First-principles data

crystal; symmetry; method; remark; result; expt.
N3 Nb1 Ti1 Zr1; P3m1, trigonal; DFT (PBEsol); without LO-TO splitting; highest zone-center phonon 569 cm-1; -
Ti2Ga; P63/mmc; DFT-LDA; -; formation energy -0.47 eV/atom; formation enthalpy = -117 kJ/mol, or -0.4042 eV/atom (powder, 298 K, direct synthesis calorimetry)
C3 Nb1 Ta1 V2; R3m, rhombohedral; DFT (PBEsol); -; lowest optical phonon at the zone centre (negative if imaginary) 72.15 cm⁻¹; -
Au1 Hf2 W1; P4/mmm, tetragonal; PET-OMat-S (machine-learned potential); without LO-TO splitting; highest zone-center phonon 161 cm-1; -